GFN1-xTB (tight binding) gives titanium(II) sulfide (space group P-62m) (remark: doubtful: it relaxed to a cell whose proportions differ from the given one's by over 8%) a V/N of 18.6 Å³ per atom. Experiment gives TiS (R-3m) a volume of 14.86 Å³/atom (diffraction). HSE06 hybrid DFT gives ordered Ba0.5Ca0.5Se (space group R-3m) a V/N of 31.1 Å³ per atom. r2SCAN+rVV10 gives InGa5Bi6 (space group P3m1) (P = 2 GPa) a V/N of 31.3 Å³ per atom. HSE06 hybrid DFT gives Li2RhIn (space group F-43m) a V/N of 15.3 Å³ per atom.